First-principles data

Compound  Space group  Case  Theory  Remark  Result  experiment
rock-salt CaS  Fm-3m  +2.4% uniaxial strain along [001], other dimensions held  DFT (PBEsol)  -  reciprocal of the direction-averaged inverse hole effective mass 0.481 m_e; elastic strain energy 5.007 meV atom⁻¹; applied uniaxial stress (σ > 0 for tension) 2.865 GPa  -
rock-salt SrS  Fm-3m  +1% [001] uniaxial strain, lateral dimensions fixed  DFT (PBEsol)  doubtful  conduction-band effective mass 0.40 m_e  -
half-Heusler FeTaSb  -  -  PET-OMat-S+D3(BJ) (machine-learned potential)  -  G_VRH 89.25 GPa; E_Hill 229.2 GPa; elastic tensor component C11 338.5 GPa; elastic tensor component C12 95.58 GPa; elastic tensor component C44 72.48 GPa; Poisson's ratio (Hill) 0.284  -
marcasite-type FeSe2  Pnnm  (100) biaxial strain, ε = +1.2%  DFT (PBEsol)  -  lowest Γ-point phonon frequency excluding acoustic modes (imaginary reported as negative) 149.4 cm-1; direction-averaged lattice contribution to the thermal conductivity at 300 K 27.20 W/m-K; orientation-averaged phonon thermal conductivity at 300 K for isotopically pure material 32.26 W/m-K  unstrained FeSe2 (Pnnm): thermal conductivity 7.96 W/(m K) (polycrystal, 99.7% dense, 300 K, less the electrons' part, laser flash)